First-principles data

HSE12s gives ZrPdAuSn [F-43m] (remark: without LO-TO splitting) a maximum zone-center phonon frequency (no LO-TO splitting) of 150 1/cm.
PET-OMat-S (machine-learned potential) predicts that monoclinic MnCo4Pd [P2/m] (remark: without LO-TO splitting) has a maximum zone-center phonon frequency (no LO-TO splitting) of 285 1/cm.
DFT-LDA gives AlSb (+1.5% shear deformation between [110] and [001]) (remark: without LO-TO splitting) a maximum zone-center phonon frequency (no LO-TO splitting) of 318 1/cm. In experiments on unstrained AlSb (F-43m), the highest zone-centre phonon is 319 cm⁻¹ (infrared reststrahlen reflectivity).
DFT (PBEsol) predicts that hexagonal RbAlSi [P63/mmc] (lattice fixed to that of KAlSi) (remark: without LO-TO splitting) has a maximum zone-center phonon frequency (no LO-TO splitting) of 442 1/cm.
r2SCAN meta-GGA predicts that tetragonal NbZrGe2As2 [P4mm] (remark: without LO-TO splitting) has a maximum zone-center phonon frequency (no LO-TO splitting) of 259 1/cm.
MACE-MPA-0 (machine-learned potential) gives tetragonal CaCo2SiSb [I4mm] (remark: without LO-TO splitting) a maximum zone-center phonon frequency (no LO-TO splitting) of 330 1/cm.
MACE-MPA-0 (machine-learned potential) gives VZrCrRu [P4mm] (remark: without LO-TO splitting) a maximum zone-center phonon frequency (no LO-TO splitting) of 215 1/cm.
r2SCAN meta-GGA predicts that monoclinic PbCdSn2Te4 [P2/m] (-2.4% [001] uniaxial strain) (remark: without LO-TO splitting) has a maximum zone-center phonon frequency (no LO-TO splitting) of 118 1/cm.
MACE-MPA-0 (machine-learned potential) gives tetragonal MgZnGa [I4mm] (remark: without LO-TO splitting) a maximum zone-center phonon frequency (no LO-TO splitting) of 224 1/cm.
r2SCAN meta-GGA predicts that hexagonal YNiAs [P63/mmc] (remark: without LO-TO splitting) has a maximum zone-center phonon frequency (no LO-TO splitting) of 273 1/cm.
r2SCAN meta-GGA predicts that tetragonal CaMgPb [P4/nmm] (under 2 GPa) (remark: without LO-TO splitting) has a maximum zone-center phonon frequency (no LO-TO splitting) of 267 1/cm.
DFT (PBEsol) gives Au2CdSnS3Se [Cm] (remark: without LO-TO splitting) a maximum zone-center phonon frequency (no LO-TO splitting) of 339 1/cm.
DFT (PBEsol) predicts that rhombohedral ScNbC2 [R-3m] (remark: without LO-TO splitting) has a maximum zone-center phonon frequency (no LO-TO splitting) of 696 1/cm.
r2SCAN meta-GGA predicts that trigonal BaMgPd2In2 [P-3m1] (remark: without LO-TO splitting) has a maximum zone-center phonon frequency (no LO-TO splitting) of 211 1/cm.
HSE06 hybrid DFT gives orthorhombic TaRu2 [Cmmm] (remark: without LO-TO splitting) a maximum zone-center phonon frequency (no LO-TO splitting) of 235 1/cm.
rVV10 gives tetragonal Zr2SiAsTe2 [P-4m2] (+1.5% biaxial strain parallel to (001)) (remark: without LO-TO splitting) a maximum zone-center phonon frequency (no LO-TO splitting) of 315 1/cm.